Simulation summary

With r2SCAN+U, we obtain for elpasolite Cs$_{2}$KCrF$_{6}$ a bulk elastic modulus of 41 GPa.

With r²SCAN, we obtain for ZrPdCu$_{2}$ intermetallic in Pmmn a bulk elastic modulus of 153 GPa.

Experiment gives Gd2O3 (C2/m) a bulk modulus of 114 GPa (powder, sonic resonance). With r²SCAN, we obtain for monoclinic Gd$_{2}$O$_{3}$ a bulk elastic modulus of 146 GPa.

Calculations on SrZn$_{2}$ intermetallic in Imma with r²SCAN yield a bulk elastic modulus of 40 GPa.

With r²SCAN, we obtain for Mg$_{3}$Ge$_{6}$P$_{8}$ in P4$_{3}$32 a bulk elastic modulus of 52 GPa.

Calculations on Sr5Ge2Sb in I4/mcm with r²SCAN yield a bulk elastic modulus of 35 GPa.

With r²SCAN, we obtain for La$_{6}$Ag$_{2}$Zn intermetallic in P$\bar{3}$m1 a bulk elastic modulus of 40 GPa.

Calculations on samarium rhodium silicide (SmRhSi$_{3}$) in I4mm with r²SCAN yield a bulk elastic modulus of 129 GPa.

With r2SCAN+rVV10, we obtain for C14H15N3O in P21 a bulk elastic modulus of 13 GPa.

With r²SCAN, we obtain for lanthanum zinc oxide (La$_{2}$ZnO$_{2}$) in I4/mmm a bulk elastic modulus of 57 GPa.

With r2SCAN+U, we obtain for Mg$_{3}$Mn$_{5}$O$_{4}$(BO$_{3}$)$_{4}$ in P1 a bulk elastic modulus of 134 GPa.

Calculations on Ti$_{6}$Ni$_{7}$Zn$_{16}$ intermetallic in Fm$\bar{3}$m with r²SCAN yield a bulk elastic modulus of 136 GPa.